Computed values

1. AgPdCrO4 in P4122: r2SCAN+U largest atomic moment 2.42 μB, magnetisation 0.00 T, lead of parallel spins over the best other order -3 meV per magnetic atom
2. Li₂MnF₆ in No. 146: r2SCAN+U (remark: the magnetic order is undecided) largest atomic moment 2.49 μB, magnetisation 0.37 T, lead of parallel spins over the best other order 0.0 meV per magnetic atom
3. Fe₃Zn in No. 225: r²SCAN largest atomic moment 2.90 μB, magnetisation 1.90 T, size of the spin polarisation at Fermi level 16 %, lead of parallel spins over the best other order 123 meV per magnetic atom
4. SmCuO₃ in No. 167: r2SCAN+U (remark: 4f moments left out) largest atomic moment 0.82 μB, magnetisation 0.00 T, lead of parallel spins over the best other order -216 meV per magnetic atom
5. Cu(NH2)2 in C2/m: r2SCAN+rVV10 largest atomic moment 0.55 μB, magnetisation 0.00 T, lead of parallel spins over the best other order -49 meV per magnetic atom
6. CoNi3 in P-6m2: r²SCAN largest atomic moment 2.01 μB, magnetisation 1.12 T, size of the spin polarisation at Fermi level 75 %, lead of parallel spins over the best other order 24 meV per magnetic atom; vs measured: Co0.25Ni0.75 (alloy, Fm-3m): saturation moment per atom 0.89 μB; CoNi3 (Fm-3m): ordered moment 1.9 μB (for Co, neutron diffraction)
7. Ta7Fe9Sb8 in F-43m: r²SCAN largest atomic moment 3.11 μB, magnetisation 0.08 T, lead of parallel spins over the best other order 42 meV per magnetic atom
8. V₁₃O₁₆ in No. 8: r²SCAN (remark: the magnetic order is undecided) largest atomic moment 1.93 μB, magnetisation 0.20 T, lead of parallel spins over the best other order -299.9 meV per magnetic atom
9. MnGa₂Sn in No. 14: r²SCAN largest atomic moment 2.45 μB, magnetisation 0.00 T, size of the spin polarisation at Fermi level 0.00 %, lead of parallel spins over the best other order -163 meV per magnetic atom
10. TaVN₃ in No. 62: r²SCAN largest atomic moment 0.52 μB, magnetisation 0.00 T, size of the spin polarisation at Fermi level 0.00 %, lead of parallel spins over the best other order -10 meV per magnetic atom
11. BeFeGeO₄ in No. 146: r2SCAN+U largest atomic moment 3.35 μB, magnetisation 0.00 T, lead of parallel spins over the best other order -1 meV per magnetic atom
12. Fe₃AlTe₂ in No. 194: r²SCAN (remark: the magnetic order is undecided) largest atomic moment 2.84 μB, magnetisation 0.69 T, size of the spin polarisation at Fermi level 22 %, lead of parallel spins over the best other order 1 meV per magnetic atom
13. K2HfTe2Cl in P63/mmc: r2SCAN+rVV10 (remark: the magnetic order is undecided) largest atomic moment 0.44 μB, magnetisation 0.06 T, size of the spin polarisation at Fermi level 16 %, lead of parallel spins over the best other order 0.0 meV per magnetic atom
14. Na₄NiRuO₆ in No. 5: r2SCAN+U largest atomic moment 1.46 μB, magnetisation 0.00 T, lead of parallel spins over the best other order -25 meV per magnetic atom
15. FeIn in No. 123: r²SCAN largest atomic moment 2.83 μB, magnetisation 0.00 T, size of the spin polarisation at Fermi level 0.00 %, lead of parallel spins over the best other order -81 meV per magnetic atom
16. VCrGa2 in Fm-3m: r²SCAN largest atomic moment 3.19 μB, magnetisation 0.11 T, size of the spin polarisation at Fermi level 58 %, lead of parallel spins over the best other order -198.7 meV per magnetic atom
17. TlPbCo₂GeO₄(PO₄) in No. 4: r2SCAN+U largest atomic moment 2.53 μB, magnetisation 0.00 T, lead of parallel spins over the best other order -1.6 meV per magnetic atom
18. Zr₂Fe in No. 140: r²SCAN largest atomic moment 2.26 μB, magnetisation 0.32 T, size of the spin polarisation at Fermi level 29 %
19. NaCu₂O₄ in No. 88: r2SCAN+U largest atomic moment 0.22 μB, magnetisation 0.15 T, size of the spin polarisation at Fermi level 100 %, lead of parallel spins over the best other order 8.3 meV per magnetic atom
20. TaNbCo6 in Fm-3m: r²SCAN largest atomic moment 0.85 μB, magnetisation 0.45 T, size of the spin polarisation at Fermi level 92 %, lead of parallel spins over the best other order 24 meV per magnetic atom
21. Mn₅Fe₂H₁₃ in No. 163: r²SCAN largest atomic moment 3.73 μB, magnetisation 0.00 T, size of the spin polarisation at Fermi level 0.00 %, lead of parallel spins over the best other order -163 meV per magnetic atom
22. Mn₂Fe₃Ga₃ in No. 65: r²SCAN largest atomic moment 3.05 μB, magnetisation 1.48 T, size of the spin polarisation at Fermi level 16 %, lead of parallel spins over the best other order 47 meV per magnetic atom
23. CuAl₂O₄ in No. 141: r2SCAN+U largest atomic moment 0.75 μB, magnetisation 0.00 T, lead of parallel spins over the best other order -4 meV per magnetic atom
24. Ca₃Y₉Al₁₈CrSiO₄₈ in No. 1: r2SCAN+U (remark: the magnetic order is undecided) largest atomic moment 1.04 μB, magnetisation 0.01 T, lead of parallel spins over the best other order 0.0 meV per magnetic atom
25. Mn₂Co₄AlSi in No. 166: r²SCAN largest atomic moment 2.94 μB, magnetisation 1.18 T, size of the spin polarisation at Fermi level 90 %, lead of parallel spins over the best other order 36 meV per magnetic atom
26. Zn2CoMn9N12 in P3m1: r²SCAN largest atomic moment 2.80 μB, magnetisation 0.34 T, size of the spin polarisation at Fermi level 34 %
27. ReB2-type MnB₂ in No. 194: r²SCAN largest atomic moment 0.60 μB, magnetisation 0.00 T, size of the spin polarisation at Fermi level 0.00 %, lead of parallel spins over the best other order -11 meV per magnetic atom; vs measured: MnB2 (AlB2 type, P6/mmm): saturation moment per atom 0.0633 μB; MnB2 (P6/mmm): ordered moment 2.6 μB (powder, for Mn, neutron diffraction)
28. Fe₃Co₉Si₃B in No. 107: r²SCAN largest atomic moment 2.96 μB, magnetisation 1.41 T, size of the spin polarisation at Fermi level 28 %, lead of parallel spins over the best other order 106 meV per magnetic atom
29. BaNdNbVO₆ in No. 113: r²SCAN (remark: 4f moments left out) largest atomic moment 1.64 μB, magnetisation 0.00 T, size of the spin polarisation at Fermi level 0.00 %, lead of parallel spins over the best other order -66 meV per magnetic atom
30. Ca₃AlO in No. 221: GGA-PBEsol largest atomic moment 0.15 μB, magnetisation 0.05 T, size of the spin polarisation at Fermi level 5 %, lead of parallel spins over the best other order 6 meV per magnetic atom
31. Fe11Co12B6 in Fm-3m: r²SCAN largest atomic moment 3.06 μB, magnetisation 1.91 T, size of the spin polarisation at Fermi level 66 %, lead of parallel spins over the best other order 89 meV per magnetic atom
32. HfTi₂ in No. 191: r²SCAN largest atomic moment 0.71 μB, magnetisation 0.00 T, size of the spin polarisation at Fermi level 0.00 %, lead of parallel spins over the best other order -15 meV per magnetic atom